Computed values

Formula  Space group  Case  experiment  Theory  Remark  Result
intermetallic TaIrPtNi  I-4m2  -  -  r2SCAN+rVV10  -  formation enthalpy -0.6 eV per atom
beryllium lead sulfide (BePb<sub>3</sub>S<sub>4</sub>)  I-42m  -  -  vdW-DF3-opt1  doubtful: it includes the strain energy of another functional's geometry  formation enthalpy -0.5 eV per atom
titanium telluride (TiTe<sub>2</sub>)  P6<sub>3</sub>mc  biaxially strained by +4.5% in the (0001) plane  unstrained TiTe2 (P-3m1): volume 26.76 Å³/atom (diffraction)  DFT (LDA)  -  average volume per atom 27 Å³/atom
Sr<sub>3</sub>CdIn<sub>6</sub>O<sub>12</sub>Te  R3m  -  -  DFT-PBEsol  -  formation enthalpy -1.7 eV per atom
zinc hafnium nitride (ZnHfN<sub>2</sub>)  I-42d  -  -  DFT-PBEsol  -  formation enthalpy -1.0 eV per atom
NiAs-type AlAs  -  biaxially strained by +2.4% in the (0001) plane  -  GFN1-xTB (tight binding)  doubtful: it relaxed to a cell whose proportions differ from the given one's by over 8%  energy difference ΔE with respect to the unstrained lattice 8.742 meV atom⁻¹; direction-averaged in-plane stress σ<sub>ip</sub> (positive for tension) 3.460 GPa
Sc2S3  R-3c  +1.6% biaxial strain in the (11-20) plane  -  DFT (LDA)  -  average volume per atom 20 Å³/atom
intermetallic MnCoPtNi  P-1  -  -  DFT-HSE06  -  average volume per atom 14 Å³/atom
intermetallic CuYSn  P6<sub>3</sub>mc  -  -  PET-OMAD-S (machine-learned potential)  -  average volume per atom 21 Å³/atom
VW2S4  C2/m  -  -  PBEsol+DMFT  -  largest screened d-shell local moment in the paramagnetic phase 2.802 Bohr magnetons; max. instantaneous d moment 3.018 Bohr magnetons
BaYTe2  R-3m  -  -  DFT-PBEsol  -  incompressibility 48 GPa
intermetallic AgAuSn  R-3m  -  -  WC  doubtful: it includes the strain energy of another functional's geometry  total energy with respect to the F-43m structure 12.27 meV atom⁻¹